Computed values

Compound  Space group  Case  Theory  Remark  Result  experiment
AgIn2PSe2  I-4m2  -1% biaxial strain in the (001) plane  HSE06  -  unit-cell parameter a 4.162 Å; c 18.82 Å; ρ_calc 5.362 g/cm^3; mean nearest-neighbour distance 2.588 Å; shortest P–neighbor distance in the first coordination shell 2.550 Å; maximum distance from P to its first-shell neighbors 2.550 Å  -
Sr2Cu3O5  Cmmm  -  r²SCAN+rVV10  -  density of states within about 0.2 eV of the Fermi energy 0.308 states/eV per atom  -
La2CrMoO8  C2, #5  -  vdW-DF2  -  highest spin magnetic moment among all atomic sites 1.513 μ_B  -
TaNiSi4  R-3m  -  PBEsol  -  elastic modulus C33 337.6 GPa; elastic modulus C44 101.1 GPa; unscreened plasma energy averaged over polarisation directions 4.846 eV; orientation-averaged ρλ product 11.90 10⁻¹⁶ Ω m²; ρλ perpendicular to the c-axis 12.85 10⁻¹⁶ Ω m²; ν_VRH 0.303  -
Mg2Zn3S3Se2  R3m  -  HSE06  doubtful: it includes the strain energy of another functional's geometry  formation energy per atom -1.10 eV atom⁻¹  -
InGa2AlSb4  P-42m, #111  -  HSE06  without LO-TO splitting  top zone-centre optical mode 313 cm⁻¹  -
Sc2ZnCdSn2  Amm2, #38  -  rev-vdW-DF2  -  density of states within about 0.4 eV of the Fermi energy 0.455 states/eV per atom  -
Cd2HgO3  R-3m, #166  -  r2SCAN  -  calculated direct band gap 0.631 eV  -
LaLu2Zn  P4mm, #99  -  HSE06  -  elastic modulus C13 31.22 GPa; elastic modulus C33 63.99 GPa; elastic modulus C44 33.59 GPa; ν_VRH 0.240; aggregate compressional wave velocity VP 3.144 km s⁻¹; transverse elastic wave velocity in the polycrystal 1.839 km s⁻¹  -
Cd3Zn4Te7  R3m, #160  -  PBEsol  -  calculated direct band gap 0.746 eV  -
Ba2LaRuO6  R-3, #148  -  vdW-DF-cx+U  not the ground state  highest spin magnetic moment among all atomic sites 1.944 μ_B  Ba2LaRuO6 (P-1): ordered moment = 1.96 μB (powder, for Ru, neutron diffraction)
SrMg4Sc  F-43m, #216  ε_[110] = +2.4%, uniaxial  WC  -  density of states within about 0.2 eV of the Fermi energy 0.872 states/eV per atom; energy difference ΔE with respect to the unstrained lattice 2.782 meV per atom; applied uniaxial stress (σ > 0 for tension) 1.290 GPa  -
CaO2  C2/c  -3% biaxial strain in the (001) plane  PET-OMat-S (machine-learned potential)  -  average volume per atom 12.3 Å3/atom  -
Na2InGaSe4  I-4, #82  at 1 gigapascals  PBE0-1/3  without LO-TO splitting  top zone-centre optical mode 263 cm⁻¹  -
Sr2Ru4Ge2AsP  Amm2  +2% biaxial strain in the (100) plane, other dimensions held  PBEsol  doubtful  density of states within about 0.2 eV of the Fermi energy 0.447 states/eV per atom  -
Ca3Ag2Ga  P4/mmm, #123  -  r²SCAN+SOC  -  density of states within about 0.2 eV of the Fermi energy 0.567 states/eV per atom  -
CaBeF4  I41/a  -  r2SCAN  -  unit-cell parameter a 4.834 Å; c 11.10 Å; ρ_calc 3.204 g/cm^3; mean nearest-neighbour distance 1.694 Å; shortest Ca–neighbor distance in the first coordination shell 2.341 Å; maximum distance from Ca to its first-shell neighbors 2.386 Å  -
InTe  P-1, #2  -  HSE06+D3(BJ)  -  average volume per atom 29.4 Å3/atom  InTe (Fm-3m): volume = 29.22 Å³/atom (diffraction)
NbPdGe  P-6m2, #187  -  r2SCAN  -  ρλ product along [001] 9.564 10⁻¹⁶ Ω m²  -
Cs2NiO2  I4/mmm, #139  -  PBEsol+U  -  highest spin magnetic moment among all atomic sites 1.450 μ_B  -
HfZrCo2As2  P-4m2, #115  -  PBEsol+U  -  calculated direct band gap 1.363 eV  -
chalcopyrite CdGeAs2  -  -  vdW-DF3-opt1  -  calculated band-gap energy 0.00 eV  band gap = 0.56 eV (295 K, infrared transmission)
FeRuB2  Imm2, #44  -  LDA  -  average volume per atom 9.1 Å3/atom  -
BaPd5  P6/mmm  -  r²SCAN+rVV10  -  average volume per atom 19.1 Å3/atom  -